* Mg2SnGeO6 [#146]: PBEsol mass per unit volume 5.378 g/cc, ⟨dNN⟩ 1.955 angstrom, a 5.134 angstrom, unit-cell parameter c 13.63 angstrom, ⟨d⟩ from the Mg site to its 3 NNs 2.030 angstrom
* PbCdS2 [#140]: r2SCAN ΔEf -0.60 eV per atom
* W2Mo2S5Se3, two-dimensional structure: HSE06@PBE (remark: doubtful) electron affinity 3.34 eV
* K6ZnS4 [#186], +0.75% uniaxial strain along [11-20]: PBE effective mass of electrons 0.35 m_e
* Li2SrHfGe2 [#189]: PET-MAD-S 1.6+D3(BJ) (machine-learned potential) lowest zone-center optical phonon frequency (negative if imaginary) 80.35 1/cm
* HfSn3O8 [#65], -0.5% biaxial strain in the (001) plane: HSE06@PBE calculated band gap Eg 3.37 eV
* wurtzite GaP: HSE06@PBE calculated band gap Eg 2.14 eV; vs experimental value: GaP (wurtzite, P63mc): band gap 2.13 eV (nanostructure, 4 K)
* V2SSe2 [#164], at 2 GPa: PBE+D3(BJ) a 3.468 angstrom, mass per unit volume 4.760 g/cc, ⟨dNN⟩ 2.262 angstrom, distance from vanadium to the closest atom in its first coordination shell 2.157 angstrom, longest V–neighbour distance in the first coordination sphere 2.419 angstrom